Calculated properties

1. La2O2(SO4) (lanthanum oxysulphate) [No. 15]: r2SCAN+rVV10 calculated band gap 5.28 eV [expt.: band gap = 5.3 eV (monoclinic)]
2. AlZn2AgTe4 [No. 121]: an optimally tuned hybrid with spin-orbit coupling calculated band gap 2.24 eV
3. HfPt7Sr8Te8O48 [No. 149]: r2SCANh calculated band gap 3.73 eV
4. HgCdTe2 [I-42d]: HSE06 calculated band gap 0.70 eV
5. ZrY2O5 [No. 15]: HSE06 calculated band gap 4.88 eV
6. PtLa3I3 [No. 214]: HSE06 calculated band gap 0.00 eV
7. Ga4GeSb2Te [No. 121]: HSE06 calculated band gap 0.79 eV
8. Ga2InN3 [No. 36]: DD-r2SCANH with spin-orbit coupling calculated band gap 2.46 eV
9. Al4ZnAs4Se [No. 160]: HSE06 calculated band gap 2.12 eV
10. Mo2Ca3Ba3N8 [No. 19]: r2SCAN calculated band gap 2.64 eV
11. LaPN2 [No. 15]: HSE06 calculated band gap 1.82 eV
12. NiZn3Hg8Te12 [No. 1]: HSE06 calculated band gap 0.74 eV
13. Zn2CdMgTe4 [No. 121]: HSE06 calculated band gap 2.15 eV
14. Ag3MnF7 [P4/mnc]: HSE06 calculated band gap 2.51 eV
15. orthorhombic perovskite strontium metaplumbate: r2SCAN+rVV10 calculated band gap 1.02 eV [expt.: band gap = 1.76 eV (optical)]
16. Zr4WMo7O32 [P1]: r2SCANh calculated band gap 4.23 eV
17. IrNi15Sr16O48 [No. 8]: r2SCANh calculated band gap 1.48 eV
18. BaBi2Ta2O9 (barium bismuth tantalate) [No. 139]: HSE06 calculated band gap 3.53 eV
19. Sc3MgIn [Cmcm]: r2SCAN calculated band gap 0.00 eV
20. Ni2O3 (nickelic oxide) [No. 167]: r2SCAN calculated band gap 0.00 eV
21. HfCaN2 [No. 166]: HSE06 calculated band gap 1.44 eV
22. In2CuAsTe2 [No. 9]: HSE06 calculated band gap 0.65 eV
23. ZnCuAgGeTe4 [No. 82]: r2SCANh calculated band gap 0.98 eV
24. ScBi3O6 [No. 206]: r2SCAN calculated band gap 2.53 eV